First-principles data

| formula | symmetry | experiment | theory | bulk modulus [GPa] |
|---|---|---|---|---|
| MgAs₂Cl₂ | P-3m1 | - | r2SCAN+rVV10 | 25 |
| intermetallic FeCo₃Ni₂ | Cmmm | - | DFT (r2SCAN) | 207 |
| AlAsO₄ | P3₂21 | bulk modulus = 36 GPa (low-quartz type, single crystal, single-crystal X-ray diffraction in diamond-anvil cell) | DFT (r2SCAN) | 34 |
| Tl₃IO₆ | R3 | - | DFT (r2SCAN) | 30 |
| V₃(BO₃)₂ | Pnnm | - | r2SCAN+U | 148 |
| rubidium niobium telluride RbNbTe₂ | P6₃/mmc | - | r2SCAN+rVV10 | 48 |
| Pr₃Ge₂Br | P-3m1 | - | r2SCAN+rVV10 | 47 |
| beta-V₂O₅ | - | V2O5 (Pmmn): bulk modulus = 50 GPa | r2SCAN+U+rVV10 | 66 |
| ZnSnF6 | R-3 | - | DFT (r2SCAN) | 26 |
| silver magnesium tin oxide Ag₂MgSnO₄ | C2/m | - | DFT (r2SCAN) | 124 |
| strontium platinum oxide SrPtO₂ | Pmmm | - | DFT (r2SCAN) | 121 |
| W3C | R-3c | - | DFT (r2SCAN) | 334 |
| calcium lead telluride CaPb₄Te₅ | I4/m | - | r2SCAN+rVV10 | 44 |
| TiBeSi | Pnma | - | DFT (r2SCAN) | 145 |
| C15 TaV2 | Fd-3m | bulk modulus = 194 GPa (resonant ultrasound spectroscopy) | DFT (r2SCAN) | 208 |
| indium gallium selenide InGaSe₃ | Cc | - | r2SCAN+rVV10 | 32 |